Computed values

Formula; Space group; Case; Method; Result; experiment
LaMg3; Fm-3m; -; r2SCAN meta-GGA; volume 26 Å³/atom; volume 26.16 Å³/atom (diffraction)
Si: the Si(001) surface with 2 F and 2 O added, structure 052af5; -; -; r2SCAN meta-GGA; energy from the start -2.14 eV; -
YAlS3; Pnma, #62; gap: HSE06; the Bethe-Salpeter equation (on r2SCAN's bands); "binding energy of the lowest singlet exciton by the Bethe-Salpeter equation 0.231 eV; height of the first bright exciton above the lowest singlet 42 meV; separation of the lowest singlet from the first that isn't dark 42 meV"; -
Ba2Rh3Pt; R-3m, #166; -; r2SCAN meta-GGA; computed band gap 0.0 eV; -